B3LYP run on β-caesium lead triiodide, (001) plane strained biaxially by -1.5% finished: calculated band gap = 2.34 eV
PET-OMat-S (machine-learned potential) run on Hg4K3CsSb4 (P2/m, #10), uniaxially strained by +3% along [100] finished: volume per atom = 38.6 Å³ per atom
LDA (VWN) run on tetragonal indium(II) telluride (I4/mcm, #140) finished: calculated band gap = 0.00 eV; vs experiment: band gap 0.22 eV (polycrystal, optical absorption)
DFT (PBEsol) run on ZrHf3C4 (Pm-3m, #221) finished: K_0 = 251 GPa